We ran GGA-PBEsol on Ba2Rh (P63mc) and found that its lowest ω$_{opt}$(Γ) (< 0 if imaginary) is 12.72 1/cm, its ρ$_{ab}$ (phonon-limited, 300 K) is 53.58 μΩ·cm, its phonon-limited resistivity along the c axis at 300 K is 39.07 μΩ·cm, its electron-phonon coupling parameter is 0.311 and its conduction-electron mean free path at 300 K is 5.933 nm. When triclinic SnCdCuAgSeS$_{3}$ (P1) (ε$_{biax}$ = -1.5% in the (010) plane) is calculated with GGA-PBEsol, the lowest ω$_{opt}$(Γ) (< 0 if imaginary) is 41.89 1/cm. When tetragonal AgHI$_{2}$ (I4/mcm) is calculated with GGA-PBEsol, the lowest ω$_{opt}$(Γ) (< 0 if imaginary) is -59.73 1/cm. When tetragonal Al$_{2}$Cu$_{2}$PtIrHf$_{2}$ (P$\bar{4}$m2) is calculated with PET-MAD-S 1.6 (machine-learned potential), the lowest ω$_{opt}$(Γ) (< 0 if imaginary) is 29.63 1/cm. When trigonal SnTi$_{2}$Se$_{6}$ (P$\bar{3}$m1) is calculated with r2SCAN+D3(BJ), the lowest ω$_{opt}$(Γ) (< 0 if imaginary) is 19.62 1/cm. We ran WC on cubic InCu$_{2}$Ca (Fm$\bar{3}$m) and found that its lowest ω$_{opt}$(Γ) (< 0 if imaginary) is 79.93 1/cm. We ran r²SCAN on kesterite ZnAg$_{2}$SiSe$_{4}$ and found that its lowest ω$_{opt}$(Γ) (< 0 if imaginary) is 21.56 1/cm, its lattice thermal conductivity at 300 K, averaged over x, y and z is 0.637 W/m·K, its phonon thermal conductivity perpendicular to the c-axis at 300 K is 0.672 W/m·K, its κ$_{ph}$ ∥ c at 300 K is 0.568 W/m·K and its average κ$_{L}$ at 300 K (isotopically pure) is 0.641 W/m·K. When Cl₄Cs₂Zn (I4/mmm) is calculated with PBEsol+D3(BJ), the lowest ω$_{opt}$(Γ) (< 0 if imaginary) is 51.23 1/cm. When hexagonal Ru$_{6}$ZrSi$_{4}$ (P$\bar{6}$m2) is calculated with r²SCAN, the lowest ω$_{opt}$(Γ) (< 0 if imaginary) is 91.82 1/cm. We ran HSE06 on triclinic ordered Zn$_{0.5}$Cd$_{0.5}$SnP$_{1.5}$As$_{0.5}$ (P1) ((001) biaxial strain, ε$_{∥}$ = +2%, ε$_{⊥}$ = 0) and found that its lowest ω$_{opt}$(Γ) (< 0 if imaginary) is 70.00 1/cm. We ran GGA-PBEsol on TaNbCo6Al4 (I4/mmm) (-1.5% biaxial strain in the (001) plane) and found that its lowest ω$_{opt}$(Γ) (< 0 if imaginary) is 105.0 1/cm. We ran MACE-MPA-0 (machine-learned potential) on rhombohedral Zr$_{3}$Si$_{3}$N$_{8}$ (R$\bar{3}$m) and found that its lowest ω$_{opt}$(Γ) (< 0 if imaginary) is 108.0 1/cm. We ran rVV10 on monoclinic ordered Sn$_{0.5}$Ge$_{0.5}$Se$_{0.5}$Te$_{0.5}$ (P2$_{1}$/m) and found that its lowest ω$_{opt}$(Γ) (< 0 if imaginary) is 24.35 1/cm. We ran PET-OMat-S (machine-learned potential) on hexagonal Al$_{3}$RhZr$_{3}$Ge$_{2}$ (P$\bar{6}$2m) and found that its lowest ω$_{opt}$(Γ) (< 0 if imaginary) is 105.4 1/cm. We ran rVV10 on orthorhombic Br$_{3}$F (Cmc2$_{1}$) and found that its lowest ω$_{opt}$(Γ) (< 0 if imaginary) is 11.37 1/cm. When rhombohedral ordered AlAs$_{0.2}$Sb$_{0.8}$ (R3m) (under 2 GPa pressure) is calculated with r²SCAN, the lowest ω$_{opt}$(Γ) (< 0 if imaginary) is 39.99 1/cm, the lattice thermal conductivity at 300 K, averaged over x, y and z is 37.55 W/m·K, the phonon thermal conductivity perpendicular to the c-axis at 300 K is 41.27 W/m·K and the average κ$_{L}$ at 300 K (isotopically pure) is 38.36 W/m·K. We ran HSE06 on monoclinic Ga$_{2}$ScZr$_{6}$P$_{3}$ (C2/m) and found that its lowest ω$_{opt}$(Γ) (< 0 if imaginary) is -96.95 1/cm. We ran r2SCAN+D3(BJ)-ATM on n = 2 Ruddlesden–Popper Ti$_{2}$Sr$_{3}$O$_{7}$ (ε$_{biax}$ = +0.8% in the (001) plane) and found that its lowest ω$_{opt}$(Γ) (< 0 if imaginary) is 56.75 1/cm, its direction-averaged optical dielectric constant is 4.897, its static refractive index n(0) averaged over directions is 2.213 and its n$_{e}$ − n$_{o}$ is -0.035. In experiments on unstrained Ti2Sr3O7 (I4/mmm), the electronic permittivity is 4.7 (powder, infrared reflectivity fit). When tetragonal BiNbZr (I4/mmm) is calculated with PET-OMat-S (machine-learned potential), the lowest ω$_{opt}$(Γ) (< 0 if imaginary) is 60.74 1/cm. We ran GGA-PBEsol on NbVC (P4/nmm) and found that its lowest ω$_{opt}$(Γ) (< 0 if imaginary) is 171.2 1/cm, its ρ$_{ab}$ (phonon-limited, 300 K) is 11.81 μΩ·cm, its electron-phonon coupling parameter is 0.305 and its conduction-electron mean free path at 300 K is 9.604 nm. When rhombohedral SrBaAsBr (R3m) is calculated with vdW-DF2, the lowest ω$_{opt}$(Γ) (< 0 if imaginary) is 51.57 1/cm. When trigonal Nb$_{2}$SrBa$_{3}$O$_{9}$ (P$\bar{3}$m1) (ε$_{biax}$ = -1.2% in the (0001) plane) is calculated with GGA-PBEsol, the lowest ω$_{opt}$(Γ) (< 0 if imaginary) is -101.2 1/cm, the direction-averaged optical dielectric constant is 4.573, the static refractive index n(0) averaged over directions is 2.139 and the n$_{e}$ − n$_{o}$ is -0.110. When orthorhombic Ni$_{2}$As (Immm) is calculated with GGA-PBEsol, the lowest ω$_{opt}$(Γ) (< 0 if imaginary) is 169.4 1/cm, the electron-phonon coupling parameter is 0.360 and the conduction-electron mean free path at 300 K is 8.838 nm. We ran r²SCAN on monoclinic Al$_{2}$Sr$_{3}$As$_{3}$P (C2) and found that its lowest ω$_{opt}$(Γ) (< 0 if imaginary) is 58.93 1/cm. We ran PET-OMat-S (machine-learned potential) on Zr2MoSi6 (C222) and found that its lowest ω$_{opt}$(Γ) (< 0 if imaginary) is 130.9 1/cm. We ran HSE06 on cubic GaAuNi$_{2}$ (Fm$\bar{3}$m) and found that its lowest ω$_{opt}$(Γ) (< 0 if imaginary) is 144.4 1/cm. We ran r²SCAN on rhombohedral NbSc$_{2}$LiO$_{6}$ (R3) and found that its lowest ω$_{opt}$(Γ) (< 0 if imaginary) is 167.1 1/cm, its direction-averaged optical dielectric constant is 4.292, its static refractive index n(0) averaged over directions is 2.072 and its n$_{e}$ − n$_{o}$ is -0.070. When tetragonal ordered In$_{0.8}$Al$_{0.2}$Sb (I$\bar{4}$m2) is calculated with PET-OMat-S+D3(BJ) (machine-learned potential), the lowest ω$_{opt}$(Γ) (< 0 if imaginary) is 29.00 1/cm. When rhombohedral AuBa$_{2}$Sb (R$\bar{3}$m) is calculated with r²SCAN, the lowest ω$_{opt}$(Γ) (< 0 if imaginary) is 39.87 1/cm, the lattice thermal conductivity at 300 K, averaged over x, y and z is 0.597 W/m·K, the phonon thermal conductivity perpendicular to the c-axis at 300 K is 0.587 W/m·K, the κ$_{ph}$ ∥ c at 300 K is 0.615 W/m·K and the average κ$_{L}$ at 300 K (isotopically pure) is 0.597 W/m·K. When orthorhombic FeTiO$_{3}$ (Amm2) is calculated with HSE06, the lowest ω$_{opt}$(Γ) (< 0 if imaginary) is 39.06 1/cm. We ran HISS on monoclinic ordered ZnGa$_{0.5}$Al$_{0.5}$ (C2/m) and found that its lowest ω$_{opt}$(Γ) (< 0 if imaginary) is 69.93 1/cm. We ran GGA-PBEsol on tetragonal AgPtTi (I4mm) (lattice parameters set to TiNiAg values) and found that its lowest ω$_{opt}$(Γ) (< 0 if imaginary) is 167.9 1/cm.